Computed values

compound	symmetry	case	functional	result	observed
tetragonal ordered Mg0.2Zn0.8Te	I-4, tetragonal	temperature: 300, mass of: Mg, mass: 65.4	Boltzmann equation in r2SCAN+rVV10, with Mg's mass set to 65.4	share of the lattice thermal conductivity that is tunnelling between modes at 300 K by the Boltzmann equation in r2SCAN, with one element's mass changed 1.07 %; share of the heat-carrying phonons' scattering that is by four-phonon collisions at 300 K by the Boltzmann equation in r2SCAN, with one element's mass changed 20.1 %; free path beyond which half of the heat is carried at 300 K by the Boltzmann equation in r2SCAN, with one element's mass changed 396.8 nm; lattice thermal conductivity along a at 300 K by the Boltzmann equation in r2SCAN, with one element's mass changed 13.42 W/(m K); lattice thermal conductivity along b at 300 K by the Boltzmann equation in r2SCAN, with one element's mass changed 13.42 W/(m K); lattice thermal conductivity along c at 300 K by the Boltzmann equation in r2SCAN, with one element's mass changed 13.20 W/(m K)	-
bcc Hf	-	-	r2SCAN, with independent particles	film's extinction coefficient k at 365 nm 1.92; film's refractive index n at 365 nm 2.82	-
tetragonal Nb3Au2	I4/mmm, tetragonal	-	linear response in r2SCAN	electron-phonon coupling λ in r2SCAN 0.49	-
rh-In2O3	-	-	perturbation theory (r2SCAN)	electronic permittivity, as AMSET was given it 4.5	-
Bi3Te4	R-3m	-	r2SCAN+rVV10	net magnetic moment 0.0 μB/atom	-
ZnGeAsP	I212121	-	r2SCAN+rVV10	volume 21 Å³/atom	-
orthorhombic Sr4Cu2O7	Cmmm, orthorhombic	-	r2SCAN+rVV10 with the gap of HSE06, with independent particles	film's extinction coefficient k at 633 nm 0.00; film's refractive index n at 633 nm 2.14	-
MnP-type ZrTe	Pnma, orthorhombic	-	r2SCAN meta-GGA	volume 25 Å³/atom	volume 24.20 Å³/atom (293 K, diffraction)